Computed values

* FeAg$_{6}$Cu$_{2}$ (Fmmm, orthorhombic): PBEsol+DMFT calculated band gap 0.00 eV
* SnPt3S2Se6 (Pm): MS-B86bl calculated band gap 0.72 eV
* ordered Ga$_{0.2}$Al$_{0.8}$As$_{0.2}$Sb$_{0.8}$ (11$\bar{2}$0) surface (R3m, rhombohedral), thickness t = 8.6 Å: HISS calculated band gap 1.61 eV
* CrPt5, (010) film, about 12 Å thick, with Au for the outermost Pt: HSE06 calculated band gap 0.00 eV
* K$_{2}$W$_{2}$O$_{7}$ (010) surface (P2$_{1}$/c, monoclinic), thickness t = 20.6 Å: HSE06 calculated band gap 3.73 eV
* LaIr$_{2}$Ge$_{2}$ (P4/nmm, tetragonal): HSE06 calculated band gap 0.00 eV; vs lab value: band gap = 0 eV (a metal, no gap)
* Ca2ZnNAs (P21/m): r²SCAN calculated band gap 1.04 eV
* La$_{2}$Se$_{3}$ (100) surface (P2$_{1}$/m, monoclinic), thickness t = 8.2 Å: HSE06 calculated band gap 2.11 eV; vs lab value: bulk La2Se3 (I-43d): band gap = 2.3 eV
* Rh$_{2}$In$_{3}$, (0001) film, around 11 angstroms thick, outermost indium swapped out for aluminum: SCAN+rVV10 calculated band gap 0.00 eV
* Ba$_{2}$MgO$_{3}$ (001) surface (C2/c, monoclinic), thickness t = 6.2 Å: SG4 calculated band gap 2.54 eV
* Sr2Ni3 (P-3m1), (10-10) surface, 10.5 Å film: HSE06 calculated band gap 0.00 eV
* Zr$_{2}$TaSi$_{2}$ (100) surface (P4/mbm, tetragonal), thickness t = 17.1 Å: HSE06 calculated band gap 0.00 eV
* Hf$_{4}$GeC$_{2}$Bi (11$\bar{2}$0) surface (P$\bar{6}$m2, hexagonal), thickness t = 6.7 Å: AM05 calculated band gap 0.00 eV
* Mg$_{3}$RhAl$_{3}$Si$_{2}$ (10$\bar{1}$0) surface (P$\bar{6}$2m, hexagonal), thickness t = 11.6 Å: HISS calculated band gap 0.00 eV
* ScAl$_{2}$Si (100) surface (I$\bar{4}$m2, tetragonal), thickness t = 7.7 Å: HSE06 calculated band gap 0.00 eV
* Ir2In3, (0001) film, about 11 Å thick, with Cd for the outermost In: HSE06 calculated band gap 0.00 eV
* YScCSe (11$\bar{2}$0) surface (R3m, rhombohedral), thickness t = 3.6 Å: LDA calculated band gap 1.55 eV
* CdScTa (Fmm2, orthorhombic): PBEsol calculated band gap 0.00 eV
* CrNi$_{5}$Zn$_{4}$ (110) surface (P4/mmm, tetragonal), thickness t = 7.3 Å: PBEsol calculated band gap 0.00 eV
* RbPt$_{2}$S$_{3}$ (R$\bar{3}$m, rhombohedral): HSE06 calculated band gap 2.27 eV
* Pd2NiAu (R-3m), (11-20) surface, 8.3 Å film: HSE06 calculated band gap 0.00 eV
* CaMg$_{3}$Ge$_{8}$O$_{20}$ (Pm, monoclinic): HSE06 calculated band gap 4.75 eV
* Y$_{3}$CBi (101) surface (P4/mbm, tetragonal), thickness t = 7.9 Å: vdW-DF-C09 calculated band gap 0.00 eV
* Ti$_{2}$NbC (010) surface (C2/m, monoclinic), thickness t = 10.6 Å: HISS calculated band gap 0.00 eV
* Co (10$\bar{1}$1) surface (P6/mmm, hexagonal), thickness t = 9.8 Å: LDA calculated band gap 0.00 eV; vs lab value: bulk Co (phase not stated): band gap = 0 eV (a metal, no gap)
* CaAu$_{5}$Ga$_{2}$ (Immm, orthorhombic): HSEsol calculated band gap 0.00 eV
* LiO$_{3}$ (010) surface (Imm2, orthorhombic), thickness t = 7.5 Å: HSE06 calculated band gap 0.00 eV
* MnNiSn$_{4}$ (I422, tetragonal): revTPSS calculated band gap 0.00 eV
* Cd2ZnHg5S6Se2 (P1): r²SCAN calculated band gap 0.33 eV
* GeSi$_{5}$ (R32, rhombohedral): HSE06 calculated band gap 0.94 eV
* V$_{3}$N$_{2}$ (R$\bar{3}$c, rhombohedral): HSE06 calculated band gap 0.00 eV
* MgZn2S3 (Cmc21): DD-r²SCANH calculated band gap 4.52 eV